{"formula": "cubic ErZr3Ru4", "sg": "Im-3m, no. 229", "xc": "DFT-r2SCAN", "shear modulus [GPa]": 84, "Young's modulus [GPa]": 218}
{"formula": "tetragonal Mg2SeS", "sg": "P-4m2, no. 115", "case": "temperature: 300, mass of: Mg, mass: 45.0", "xc": "Boltzmann equation in PET-MAD, on a structure that the potential relaxed and DFT didn't, with Mg's mass set to 45", "mean lattice thermal conductivity at 300 K by the Boltzmann equation in a learned potential, with one element's mass changed [W/(m K)]": 17.38, "lattice thermal conductivity in its best direction at 300 K by the Boltzmann equation in a learned potential, with one element's mass changed [W/(m K)]": 18.46, "lattice thermal conductivity in its worst direction at 300 K by the Boltzmann equation in a learned potential, with one element's mass changed [W/(m K)]": 15.21, "ratio of the best direction's lattice thermal conductivity to the worst's at 300 K by the Boltzmann equation in a learned potential, with one element's mass changed": 1.21, "mean lattice thermal conductivity with one isotope of each element at 300 K by the Boltzmann equation in a learned potential, with one element's mass changed [W/(m K)]": 18.55, "mean width of the phonons, as a share of their frequency, at 300 K by the Boltzmann equation in a learned potential, with one element's mass changed [%]": 0.76}
{"formula": "KNaScInO4", "sg": "R3m", "xc": "DFT-r2SCAN", "net magnetic moment [μB/atom]": 0.0}
{"formula": "tetragonal LiZn5N4", "sg": "P-42m, no. 111", "xc": "r2SCAN, from the Fermi surface", "mean plasma frequency [eV]": 3.06}
{"formula": "LiVO3", "sg": "Pbcn", "xc": "DFT-r2SCAN", "remark": "without LO-TO splitting", "highest zone-center phonon frequency [cm-1]": 1047}
{"formula": "tetragonal LaCu9Zn4", "sg": "I4/mcm, no. 140", "xc": "DFT-r2SCAN", "phonon-limited resistivity at 300 K [μΩ cm]": 25}
{"formula": "monoclinic CuAgAsP3", "sg": "P21/c, no. 14", "case": "temperature: 600, bands: hse06, carriers: electrons, doping: 19", "xc": "AMSET without the carriers' screening of phonons (r2SCAN's bands fitted to HSE06's, with spin-orbit coupling)", "Seebeck coefficient with 10¹⁹ electrons per cm³ at 600 K by AMSET [μV/K]": -314, "peak power factor with electrons at 600 K by AMSET [μW/(cm K²)]": 43.0, "peak power factor with electrons at 600 K by AMSET along the best axis [μW/(cm K²)]": 51.8, "ratio of the best axis's peak power factor with electrons at 600 K by AMSET to the worst axis's at that doping": 1.8, "peak figure of merit with electrons at 600 K for an assumed lattice": 1.62}
{"formula": "tetragonal Ta2MnB2(301) slab", "sg": "P4/mbm, no. 127", "xc": "DFT-r2SCAN", "work function [eV]": 4.2}
{"formula": "LiBa2Mg2Ga5N8", "sg": "P2/m", "xc": "DFT-r2SCAN", "volume [Å³/atom]": 13}
{"formula": "monoclinic ScGa7N8", "sg": "Cm, no. 8", "xc": "r2SCANh", "static dielectric constant": 10}
{"formula": "triclinic Cs4HgCdSn2", "sg": "P-1, no. 2", "xc": "r2SCAN+rVV10", "volume [Å³/atom]": 47}
{"formula": "scheelite-type NaIO4", "xc": "r2SCAN+rVV10", "volume [Å³/atom]": 14, "experiment": "volume = 14.18 Å³/atom (diffraction)"}
{"formula": "monoclinic Ca2MgMoO6", "sg": "P21/c, no. 14", "xc": "r2SCAN+U with the gap of HSE06, with independent particles", "film's extinction coefficient k at 248 nm": 1.62, "film's refractive index n at 248 nm": 2.26}
{"formula": "ZrCoIn", "sg": "P-62m", "case": "(10-10) surface", "xc": "DFT-r2SCAN", "work function [eV]": 4.1}
{"formula": "trigonal MgZn2As2", "sg": "P-3m1, no. 164", "xc": "DFT-HSE06", "computed least direct gap [eV]": 1.56}
{"formula": "beta-SbBr3", "xc": "DFT-HSE06", "computed least direct gap [eV]": 4.10}
{"formula": "LaBi2O3Cl3", "sg": "P4/nmm", "case": "wavelength: 248, thickness: 2000, diameter: 80, bias: 5, gap: HSE06, bands: semilocal", "xc": "a photodiode's simulation (drift-diffusion, with HSE06's gap and AMSET on r2SCAN's bands)", "photodiode bandwidth [GHz]": 1.38, "quantum efficiency at 248 nm [%]": 100, "bandwidth-efficiency product [GHz]": 1.38, "saturation current density [A/cm²]": 339.5}
{"formula": "ZrSn2O6", "sg": "Pmn21", "xc": "a fit to the RPA's screening (on r2SCAN's bands)", "inverse range of the screening [Å⁻¹]": 1.42}
{"formula": "tetragonal BaSrErTaO6", "sg": "I-4, no. 82", "case": "non-spin-polarized", "xc": "r2SCAN+rVV10", "density [g/cm³]": 7.77}
{"formula": "orthorhombic Hf4CN3", "sg": "Cmmm, no. 65", "xc": "DFT-r2SCAN", "formation energy [eV/atom]": -1.7}
{"formula": "rhombohedral Cu13Mg6Co3RhSb3O26", "sg": "R3, no. 146", "case": "temperature: 300, grain: 50", "xc": "Boltzmann equation in r2SCAN+U", "mean width of the phonons, as a share of their frequency, at 300 K by the Boltzmann equation in r2SCAN+U [%]": 1.00}
{"formula": "ErBiO4", "sg": "P2/c", "case": "(010) surface", "xc": "DFT-r2SCAN", "surface energy [J/m2]": 1.1}
{"formula": "monoclinic Zn2MnO3", "sg": "Cc, no. 9", "xc": "r2SCAN+U", "formation energy [eV/atom]": -1.8}
{"formula": "GdAl2", "sg": "Fd-3m", "xc": "DFT-r2SCAN", "volume [Å³/atom]": 20}
{"formula": "rhombohedral Ag3Au3Nb2Te8(01-12) slab", "sg": "R3m, no. 160", "xc": "r2SCAN+rVV10", "surface energy [J/m2]": 0.5}
{"formula": "Cu7Zn2Al", "sg": "Cmmm", "xc": "DFT-r2SCAN", "phonon-limited resistivity at 300 K along the best direction in r2SCAN, with any correction for spin-orbit coupling [μΩ cm]": 3.71}
{"formula": "CuZn2AlSe4", "sg": "I-42m", "case": "carriers: electrons", "xc": "a thermal average over PBEsol's bands (fitted to HSE06's)", "electrons' conductivity mass on HSE06's bands [mₑ]": 0.158}
{"formula": "PbBO3", "sg": "R-3c", "xc": "DFT-r2SCAN", "shear modulus [GPa]": 37, "Young's modulus [GPa]": 100}
{"formula": "L12-ordered AgAu3", "xc": "r2SCAN, from the Fermi surface", "mean plasma frequency [eV]": 8.53}
{"formula": "Sr5La19Bi3S29", "sg": "P1", "xc": "Meep, on r2SCAN with the gap of HSE06", "wire-grid extinction ratio at 248 nm [dB]": 48.1}
{"formula": "Sn5TeS4", "sg": "Pnma", "xc": "DFT-r2SCAN", "bulk modulus [GPa]": 22}
{"formula": "tetragonal Hf2Rh5PtB", "sg": "P4/mmm, no. 123", "xc": "DFT-r2SCAN", "share of the positive part of the expansion at 300 K that modes with a negative Grüneisen parameter cancel, by r2SCAN [%]": 0.00, "mean linear thermal expansion at 300 K in the full quasi-harmonic approximation by r2SCAN [10⁻⁶/K]": 8.0, "mismatch between 8 × 10⁻⁶/K and the mean linear thermal expansion from 300 to 1000 K by r2SCAN [10⁻⁶/K]": 0.2}